IrRh₃ (#221) by DFT (LDA) => electronic density of states near the Fermi level (within about 0.2 eV) 1.194 states/eV per atom, mean Fermi velocity ⟨vF⟩ 5.060 10⁵ m/s
BaHfSb₂O₈ (#12), +1.5% biaxial strain in (001), no Poisson relaxation by LMBJ (remark: doubtful) => hole conductivity effective mass (directional harmonic mean) 7.090 m_e
YSc2Ga2N5 (R3m) by DFT (r2SCAN) => hole conductivity effective mass (directional harmonic mean) 0.696 m_e
In7P3As3Sb (Imm2), +2.25% shear strain between [100] and [001] by DFT-PBEsol => ΔE vs. the undeformed cell 1.544 meV/atom, tangential stress 0.792 GPa
Na₄Li₄HfTiO₈ (#2) by hybrid DFT (HSE06) => theoretical direct band gap 4.511 eV
Zr₄SnSe₆Te₄ (#156) by rev-vdW-DF2 => ΔEf -0.98 eV/atom
RuCu2Al3 (P-3m1) by SevenNet-l3i5 (machine-learned potential) => arithmetic mean of the Voigt and Reuss shear moduli 37.02 GPa, Hill-averaged Young's modulus 102.5 GPa, C11 222.8 GPa, C12 129.0 GPa, C13 99.69 GPa, C33 236.0 GPa
SrCu₂O₂ (#141), biaxially strained by -1% in the (100) plane by HLE16 => theoretical direct band gap 2.401 eV; vs measured: SrCu2O2 (I41/amd): band gap = 3.2 eV (p-type)
LiY₂OsO₆ (#14) by DFT-PBEsol => net magnetization 0.30 μB per atom
HfZrVSe6 (R3), on the lattice of HfZrVS6 by PBEsol+DMFT => largest persistent d-electron local moment in the paramagnet 1.193 μ_B, maximum short-time (τ = 0) d-shell moment 2.069 μ_B, quasiparticle mass renormalisation 1.958
SrEuPd₄Sn₄ (#99) by DFT (r2SCAN) (remark: doubtful) => electronic density of states near the Fermi level (within about 0.2 eV) 0.770 states/eV per atom
Pd₉AuSn₂ (#164), fixed Ni₉AuSn₂ cell by hybrid DFT (HSE06) => theoretical band gap 0.00 eV
Co2NiPd2Al5 (P-1) by DFT-PBEsol => cell volume per atom 12.5 Å³/atom
Zr3CN2 (P-6m2) by DFT (r2SCAN) => electronic density of states near the Fermi level (within about 0.4 eV) 0.251 states/eV per atom
W₃MoO₁₂ (#47), biaxially strained by -1.6% in the (010) plane by PET-MAD-S 1.6 (machine-learned potential) => ΔE vs. the undeformed cell 9.298 meV/atom, mean biaxial stress (tension positive) -6.987 GPa
Ba₂AgAu₄Sb₃ (#115) by MACE-MPA-0 (machine-learned potential) (remark: without LO-TO splitting) => maximum zone-center phonon frequency (no LO-TO splitting) 147 cm-1
UPb (#221) by DFT-PBEsol (remark: doubtful: the cell is unstable against strain in DFT) => C11 56.54 GPa, C12 93.00 GPa, C44 43.14 GPa
Co₆SiSb (#123), ε_[001] = -1.5%, uniaxial by DFT-PBEsol => cell volume per atom 11.1 Å³/atom
SnCd₂HgS₄ (#121) by r2SCAN+D3(BJ) => median optical transition energy 4.813 eV
Ba2Zr2N5 (P4/mmm) by DFT (LDA) (remark: doubtful: it includes the strain energy of another functional's geometry) => ΔEf -1.07 eV/atom
BaNiO₃ (#186), biaxially strained by +0.75% in the (0001) plane by BEEF-vdW => theoretical band gap 1.19 eV
Zn₂CdSnO₄ (#44) by DFT (r2SCAN) => theoretical direct band gap 1.515 eV
Ba₃RhC₃N₃ (#176), [112̄0] axis strained by +1.6%, remaining dimensions unchanged by DFT-PBEsol => hole conductivity effective mass (directional harmonic mean) 1.374 m_e, ΔE vs. the undeformed cell 1.185 meV/atom, axial stress under uniaxial loading (tensile positive) 1.444 GPa
SrZrO3 (Cmcm) by rigid-ion Morse (force field) => cell volume per atom 14.1 Å³/atom; vs measured: SrZrO3 (Pnma): volume = 13.79 Å³/atom (diffraction)
Al5InNP3As2 (Pm) by SCAN0 => theoretical direct band gap 1.504 eV
SrZnGe₂O₆ (#148) by DFT-PBEsol => arithmetic mean of the Voigt and Reuss shear moduli 53.57 GPa, Hill-averaged Young's modulus 138.6 GPa, C11 263.4 GPa, C12 94.07 GPa, C13 35.57 GPa
Ti₃Fe₂Pd (#123), biaxially strained by +2% in the (001) plane by SG4 => cell volume per atom 13.6 Å³/atom
K4Ta3NbO12 (Im-3m) by DFT-PBEsol => ΔEf -2.69 eV/atom
cubic NbC by MEAM (force field) => cell volume per atom 11.9 Å³/atom; vs measured: volume = 11.16 Å³/atom (diffraction)
Ti₅Co₃ (#123), under an applied pressure of 6 GPa by PET-OMat-S (machine-learned potential) => cell volume per atom 13.5 Å³/atom
HfMoSeTe₃ (#187) by HSEsol => theoretical band gap 0.00 eV
Cs₂PdS₂ (#36), biaxially strained by -1.2% in the (100) plane by PET-OMat-S (machine-learned potential) => cell volume per atom 30.3 Å³/atom